We ran DFT (r2SCAN) on orthorhombic Ga<sub>6</sub>NP<sub>5</sub> in #25 (remark: without LO-TO splitting) and found that its highest phonon wavenumber at q = 0 (without LO–TO splitting) is 574 cm-1.
When orthorhombic Al<sub>2</sub>Ga<sub>3</sub>P<sub>3</sub>Sb<sub>2</sub> in #44 is calculated with PET-OMat-S (machine-learned potential) (remark: without LO-TO splitting), the highest phonon wavenumber at q = 0 (without LO–TO splitting) is 405 cm-1.
We ran DFT (PBEsol) on Ca6MgCd3In2 in I4mm (on the lattice of Ca6MgCd3Al2) (remark: without LO-TO splitting) and found that its highest phonon wavenumber at q = 0 (without LO–TO splitting) is 219 cm-1.
We ran MACE-MPA-0+D3(BJ) (machine-learned potential) on trigonal Zn<sub>3</sub>Hg<sub>2</sub>MgS<sub>6</sub> in #156 (remark: without LO-TO splitting) and found that its highest phonon wavenumber at q = 0 (without LO–TO splitting) is 359 cm-1.
We ran DFT (r2SCAN) on tetragonal Pt<sub>2</sub>ScYMg in #119 (+1.5% biaxial strain in the (001) plane, other dimensions held) (remark: without LO-TO splitting) and found that its highest phonon wavenumber at q = 0 (without LO–TO splitting) is 330 cm-1.
We ran DFT (PBEsol) on tetragonal AlGa<sub>2</sub>N<sub>3</sub> in #119 (+0.8% uniaxial strain along [110]) (remark: without LO-TO splitting) and found that its highest phonon wavenumber at q = 0 (without LO–TO splitting) is 729 cm-1.
We ran DFT (r2SCAN) on orthorhombic SnInF<sub>5</sub> in #71 (-0.75% biaxial strain in the (001) plane) (remark: without LO-TO splitting) and found that its highest phonon wavenumber at q = 0 (without LO–TO splitting) is 577 cm-1.
We ran PET-MAD-S 1.6+D3(BJ) (machine-learned potential) on Cd3Zn3SeTe5 in P3m1 (+3% uniaxial strain along [0001]) (remark: without LO-TO splitting) and found that its highest phonon wavenumber at q = 0 (without LO–TO splitting) is 214 cm-1.
When tetragonal Cu<sub>4</sub>Zn<sub>5</sub> in #139 is calculated with DFT (r2SCAN) (remark: without LO-TO splitting), the highest phonon wavenumber at q = 0 (without LO–TO splitting) is 203 cm-1.
We ran DFT (r2SCAN) on tetragonal CuV<sub>2</sub>ZrN in #123 (remark: without LO-TO splitting) and found that its highest phonon wavenumber at q = 0 (without LO–TO splitting) is 735 cm-1.
We ran PET-MAD-S 1.6 (machine-learned potential) on trigonal Ga<sub>2</sub>Pd<sub>2</sub>ScBa in #164 (remark: without LO-TO splitting) and found that its highest phonon wavenumber at q = 0 (without LO–TO splitting) is 208 cm-1.
We ran hybrid DFT (HSE06) on pyrochlore-type indium disilicate (remark: without LO-TO splitting) and found that its highest phonon wavenumber at q = 0 (without LO–TO splitting) is 854 cm-1. Measurements on In2Si2O7 (C2/m) find a highest zone-centre phonon of 1175 cm⁻¹ (infrared spectroscopy).